{"formula": "cubic perovskite cesium cadmium tribromide", "sg": "Pm-3m, cubic", "xc": "DFT (LDA)", "atomic volume [Å³ per atom]": 32.0, "experiment": "volume 30.28 Å³/atom (diffraction)"}
{"formula": "ScGaO3", "sg": "R32, rhombohedral", "xc": "DFT (PBEsol)", "atomic volume [Å³ per atom]": 10.7}
{"formula": "Ag8S", "sg": "Immm, orthorhombic", "case": "started as Immm", "xc": "GFN1-xTB (tight binding)", "atomic volume [Å³ per atom]": 20.2}
{"formula": "ZrTi3O8", "sg": "C222", "xc": "DFT (PBEsol)", "atomic volume [Å³ per atom]": 12.1}
{"formula": "2H-tungsten(IV) selenide", "case": "-2.4% uniaxial strain along [0001]", "xc": "optB88-vdW", "atomic volume [Å³ per atom]": 21.1, "experiment": "unstrained WSe2 (P63/mmc): volume 20.15 Å³/atom (diffraction)"}
{"formula": "Ti3Sn", "sg": "Pm-3m, cubic", "xc": "DFT (PBEsol)", "atomic volume [Å³ per atom]": 17.5}
{"formula": "Hg4SSeTe2", "sg": "Pm, monoclinic", "xc": "Stillinger-Weber (force field)", "atomic volume [Å³ per atom]": 29.9}
{"formula": "Pt3NiGeSi3", "sg": "Pm, monoclinic", "xc": "DFT (PBEsol)", "atomic volume [Å³ per atom]": 14.5}
{"formula": "2D layered caesium antimony iodide", "case": "+0.8% biaxial strain in the (0001) plane", "xc": "SevenNet-l3i5 (machine-learned potential)", "atomic volume [Å³ per atom]": 51.0, "experiment": "unstrained Cs3Sb2I9 (P-3m1): volume 46.04 Å³/atom (diffraction)"}
{"formula": "L21 FeCo2Ge", "case": "at 5 GPa", "xc": "DFT (PBE)", "atomic volume [Å³ per atom]": 11.5}
{"formula": "LaYTi2O6", "sg": "P4/mmm, tetragonal", "xc": "PET-OMat-S (machine-learned potential)", "atomic volume [Å³ per atom]": 12.1}
{"formula": "Au2In", "sg": "Amm2, orthorhombic", "case": "+1.5% biaxial strain in the (001) plane", "xc": "DFT (PBE)", "atomic volume [Å³ per atom]": 20.2}
{"formula": "Au2Na", "sg": "Fd-3m", "case": "-0.75% uniaxial strain along [110]", "xc": "PET-OMAD-S (machine-learned potential)", "atomic volume [Å³ per atom]": 19.7, "experiment": "unstrained Au2Na (Fd-3m): volume 20.16 Å³/atom (diffraction)"}
{"formula": "Na2ZnSe2", "sg": "Ibam", "xc": "DFT (PBE)", "atomic volume [Å³ per atom]": 24.5}
{"formula": "CSnO4", "sg": "P21, monoclinic", "xc": "DFT (PBE)", "atomic volume [Å³ per atom]": 11.9}
{"formula": "RuNiSi2", "sg": "P21", "case": "-2% biaxial strain in the (001) plane", "xc": "MACE-MPA-0 (machine-learned potential)", "atomic volume [Å³ per atom]": 12.0}
{"formula": "Fe2CoNi", "sg": "P4mm, tetragonal", "xc": "MACE-MPA-0 (machine-learned potential)", "remark": "doubtful: it relaxed to a cell whose proportions differ from the given one's by over 8%", "atomic volume [Å³ per atom]": 11.7}
{"formula": "RuCoNiSi6", "sg": "P3m1, trigonal", "xc": "DFT (PBE)", "atomic volume [Å³ per atom]": 13.8}
{"formula": "BST 50/50", "sg": "I4mm, tetragonal", "case": "-1.2% biaxial strain in the (001) plane", "xc": "MACE-MPA-0 (machine-learned potential)", "atomic volume [Å³ per atom]": 12.8}
{"formula": "Fe4GeSi4", "sg": "P21/m", "xc": "DFT (PBE)", "atomic volume [Å³ per atom]": 12.7}
{"formula": "HfZr5Ti4Si6", "sg": "Amm2, orthorhombic", "case": "+1% biaxial strain in the (001) plane", "xc": "PET-OMAD-S (machine-learned potential)", "atomic volume [Å³ per atom]": 17.3}
{"formula": "CaCd2As2", "sg": "P-3m1, trigonal", "xc": "PET-OMAD-S (machine-learned potential)", "atomic volume [Å³ per atom]": 23.5, "experiment": "volume 23.99 Å³/atom (diffraction)"}
{"formula": "Ca2Mg4PBi3", "sg": "Cm, monoclinic", "xc": "DFT (LDA)", "atomic volume [Å³ per atom]": 26.7}
{"formula": "B4N3P", "sg": "P-6m2, hexagonal", "xc": "PBE+D3(BJ)", "atomic volume [Å³ per atom]": 10.7}